Simulation summary

Crystal & Space group & System & Method & V/N [A^3/atom] & measured \\
\hline
MgZn2SSe2 & P3m1 & - & r2SCAN & 18 & - \\
gold zinc chloride (Au$_2$ZnCl$_4$) & I$\bar{4}$, #82 & - & PBEsol & 24 & - \\
sodium lithium bismuth bromide (NaLi$_2$BiBr$_6$) & R$\bar{3}$, #148 & +0.75% biaxial strain in the (0001) plane & r2SCAN & 30 & - \\
calcium zirconium nitride (CaZrN$_2$) & R$\bar{3}$m, #166 & +1% biaxial strain in the (0001) plane & PET-OMat-S (machine-learned potential) & 14 & - \\
strontium osmium oxide (SrOs$_2$O$_6$) & P$\bar{3}$1m, #162 & - & PBEsol & 14 & - \\
antiperovskite Sc$_3$InN & - & -1% uniaxial strain along [111] & r²SCAN+D3(BJ) & 17 & unstrained Sc3InN (Pm-3m): volume = 17.60 Å³/atom (diffraction) \\
AgAuCdGeTe4 & I-4 & - & HSE06 & 32 & - \\
Cs$_4$Na$_4$PoTe$_3$ & I4mm, #107 & - & PET-MAD-S 1.6 (machine-learned potential) & 41 & - \\